Computed values

Q: What does DFT (PBEsol) give for monoclinic ordered KAl0.5In0.5Sb [Cm] (1/1 superlattice)?
A: The volume is 33.7 Å^3/atom.

Task: estimate the r2SCAN meta-GGA result for tetragonal ordered Ba0.25Sr0.75InP [I4mm].
Answer: volume 30.1 Å^3/atom

Task: estimate the SG4 result for rhombohedral Cu3Ag3In2 [R-3m] (2/2 superlattice).
Answer: volume 15.8 Å^3/atom

Q: What does TPSS give for cubic magnesium telluride [Fm-3m]?
A: The volume is 26.5 Å^3/atom.
Experimentally, MgTe (P63mc) has a volume of 32.42 Å³/atom (diffraction).

Q: What does HSE06 hybrid DFT give for rhombohedral ordered Cd0.75Mg0.25S [R3m]?
A: The volume is 24.8 Å^3/atom.

Task: estimate the MACE-MPA-0 (machine-learned potential) result for orthorhombic ordered In0.5Ga0.5P [Cmmm] (3/3 superlattice).
Answer: volume 24.9 Å^3/atom

Task: estimate the r2SCAN meta-GGA result for rhombohedral Nb3TaTiMo2 [R3m] (1/1 superlattice).
Answer: volume 17.1 Å^3/atom

Q: What does HSE06 hybrid DFT give for chalcopyrite zinc silicon phosphide [I-42d]?
A: The volume is 19.0 Å^3/atom.

Task: estimate the AM05 result for rutile TiO2 [P42/mnm].
Answer: volume 10.4 Å^3/atom
Experimentally, it has a volume of 10.41 Å³/atom (diffraction).

Q: What does SevenNet-0 (machine-learned potential) give for A15 triniobium aluminide?
A: The volume is 17.7 Å^3/atom.

Q: What does DFT (PBEsol) give for orthorhombic Mo2B3 [Cmcm]?
A: The volume is 9.3 Å^3/atom.

Q: What does r2SCAN meta-GGA give for hexagonal ordered HfZrCSe0.5S0.5 [P-6m2] (1/1 superlattice)?
A: The volume is 15.7 Å^3/atom.

Task: estimate the BEEF-vdW result for hexagonal Nb2SiC [P6_3/mmc].
Answer: volume 14.0 Å^3/atom

Task: estimate the SG4 result for ZnSnTe2 [R-3m] (1 + 1 superlattice).
Answer: volume 26.1 Å^3/atom

Task: estimate the r2SCAN meta-GGA result for CuHg2GaS4 [I-42m].
Answer: volume 22.1 Å^3/atom

Q: What does SevenNet-0 (machine-learned potential) give for trigonal CdZn2Sb2 [P-3m1]?
A: The volume is 24.9 Å^3/atom.

Q: What does PET-OMAD-S (machine-learned potential) give for trigonal Ba3STe2 [P-3m1]?
A: The volume is 38.2 Å^3/atom.

Q: What does DFT (PBEsol) give for tetragonal PtNi4 [I4/m]?
A: The volume is 11.4 Å^3/atom.

Task: estimate the DFT (PBEsol) result for HfTiNb4 [Amm2] (1 + 1 superlattice).
Answer: volume 17.9 Å^3/atom

Task: estimate the r2SCAN+D3(BJ) result for orthorhombic TiCl2I2 [Cmmm].
Answer: volume 29.8 Å^3/atom

Task: estimate the SOGGA result for tetragonal ordered MnRhCoAl0.5Ga0.5 [P-4m2] (1/1 superlattice).
Answer: volume 12.2 Å^3/atom

Task: estimate the SG4 result for cubic AgAu [Pm-3m] (1/1 superlattice).
Answer: volume 16.8 Å^3/atom

Task: estimate the r2SCAN meta-GGA result for monoclinic ordered ZrIr2Sn0.5Si0.5 [C2/m] (2/2 superlattice).
Answer: volume 17.0 Å^3/atom

Task: estimate the HISS result for rhombohedral Pt3Cu2 [R-3m].
Answer: volume 14.0 Å^3/atom

Q: What does HSE06 hybrid DFT give for hexagonal Ni3Cd [P6_3/mmc] (remark: doubtful: the cell isn't fully relaxed)?
A: The volume is 13.3 Å^3/atom.

Q: What does SevenNet-l3i5+D3(BJ) (machine-learned potential) give for orthorhombic ordered Ca3Sn0.5Ge0.5O [Pmma] (2/2 superlattice)?
A: The volume is 21.3 Å^3/atom.

Q: What does TM give for tetragonal MgZnC [P4/nmm] (1/1 superlattice)?
A: The volume is 12.1 Å^3/atom.

Q: What does HSE06 hybrid DFT give for tetragonal Ta2Ti2WRu3 [P4mm] (2/2 superlattice)?
A: The volume is 15.3 Å^3/atom.

Task: estimate the rev-vdW-DF2 result for trigonal VSeS [P3m1] (3/3 superlattice).
Answer: volume 18.2 Å^3/atom

Task: estimate the SOGGA result for tetragonal BaLaLuO2 [P4/mmm] (1/1 superlattice).
Answer: volume 29.3 Å^3/atom

Task: estimate the DFT-LDA result for tetragonal TaFe2Ni2Zn [P-4m2] (2/2 superlattice) (remark: doubtful).
Answer: volume 11.5 Å^3/atom

Q: What does PET-MAD-S 1.6 (machine-learned potential) give for hexagonal Mo2AlN [P-6m2]?
A: The volume is 12.6 Å^3/atom.